According to r2SCAN+rVV10, hexagonal tantalum diboride has a cell length a of 3.087 angstrom and a unit cell dimension c of 3.298 angstrom. In experiments on TaB2 (P6/mmm), a = 3.098, c = 3.225 Å (C32 (AlB2 type)).
According to r2SCAN+D3, VCo3 (space group P63/mmc) has a cell length a of 4.951 angstrom and a unit cell dimension c of 12.072 angstrom. When it is measured, a = 5.032, c = 12.27 Å (diffraction).
According to optB88-vdW, holmium orthophosphate (HoPO4) (space group I41/amd) has a cell length a of 6.888 angstrom and a unit cell dimension c of 6.044 angstrom. Measurements on it find a = 6.877, c = 6.018 Å (xenotime, single crystal, single-crystal X-ray diffraction).
At the HSE level, cubic rubidium calcium fluoride shows a cell length a of 4.480 angstrom. Experiment gives it a = 4.45 Å (cubic perovskite).